Simulation summary

CeCuGe (P63/mmc), +0.8% biaxial strain in the (0001) plane by AM05 -> near-Fermi-level density of states (DOS, window half-width ≈ 0.2 eV) 2.798 states/eV per atom, DOS spin polarization near E_F 72.39 %, largest atomic spin magnetic moment 0.653 μ_B, E(ε) − E(0) 0.911 meV per atom, avg. in-plane stress (+ = tension) 0.988 GPa; vs experimental value: unstrained CeCuGe (P63/mmc): ordered moment = 1.11 μB (for Ce, 1.5 K, neutron powder diffraction)
CsKRb2Br4F4 (Amm2) by SevenNet-0 (machine-learned potential) -> formation energy from the elements -1.86 eV atom⁻¹
WRu₂Cu (Fm3̄m) by DFT-r2SCAN -> formation energy from the elements 0.06 eV atom⁻¹
BaLaAuTe3 (P21/m) by PET-OMAD-S (machine-learned potential) -> compression modulus 33 GPa
Cu2TiAs2 (P-3m1) by DFT-PBEsol -> formation energy from the elements -0.34 eV atom⁻¹
ZnGeO3 (R-3), on the lattice of ZnHfO3 by DFT-r2SCAN -> mean nearest-neighbor separation 1.993 Å, average Ge-site bond length (6 nearest neighbors) 1.984 Å
ZrTiPd (I4mm) by MS2 (remark: doubtful: it includes the strain energy of another functional's geometry) -> formation energy from the elements -0.46 eV atom⁻¹
ZrPtNi₄ (F4̄3m), at 2.5 gigapascals by DFT-r2SCAN -> near-Fermi-level density of states (DOS, window half-width ≈ 0.2 eV) 0.929 states/eV per atom